DFT results

LiInO2 (I41/amd) (+2.4% biaxial strain in the (001) plane) was studied in DFT-PBEsol, where its lowest optical phonon at the zone centre (negative if imaginary) equals 137.3 cm⁻¹, its mean electronic relative permittivity equals 4.529, its long-wavelength refractive index (mean over directions) equals 2.128 and its birefringence (extraordinary less ordinary index) equals -0.034.
rhombohedral GaScN2 (R-3m) (lattice fixed to that of ScAlN2) was studied in DFT-PBEsol, where its static dielectric constant equals 36.1.
Within PET-OMat-S (machine-learned potential), tetragonal TaScBa2O6 (P4/mmm) is found to have a bulk modulus of 141 GPa.
hexagonal Rh3LaB2 (P6/mmm) was studied in DFT (LDA), where its calculated band gap equals 0.00 eV. Experimentally, it has a band gap of 0 eV (a metal, no gap).
monoclinic Tl3AsSe2S (Cm) ((001) biaxial strain, ε = +1.5%) was studied in PET-OMat-S (machine-learned potential), where its energy relative to the unstrained cell equals 0.436 meV/atom and its mean in-plane stress, positive in tension equals 0.142 GPa.
Within DFT-PBE, orthorhombic Ga6NP5 (C222) is found to have a mean electron effective mass of 0.10 m_e.
Within B3PW91, trigonal Cd2STe (P3m1) is found to have a calculated band gap of 1.08 eV.
tetragonal Nb2Zr3C5 (I4/mmm) was studied in DFT-PBE, where its volume equals 12.3 Å³/atom.
tetragonal SnHgF6 (P4/mmm) was studied in r2SCAN+D3(BJ), where its density of states within about 0.2 eV of the Fermi level equals 0.108 states/eV per atom.
Within revPBE, orthorhombic HfP2S6 (Fdd2) (remark: doubtful: it includes the strain energy of another functional's geometry) is found to have a formation energy of -0.66 eV/atom.
GeSi2O6 (C222) (-1.5% uniaxial strain along [001]) was studied in HSE06@PBE, where its calculated band gap equals 6.75 eV.
rock-salt scandium monocarbide (Fm-3m) was studied in DFT-PBEsol, where its density equals 3.793 g/cm³, its mean distance to the nearest neighbour equals 2.319 Å, its lattice constant a equals 4.638 Å and its mean distance from the Sc site to its 6 nearest neighbours equals 2.319 Å. Measurements on ScC (Fm-3m) find a density of 3.59 g/cm³.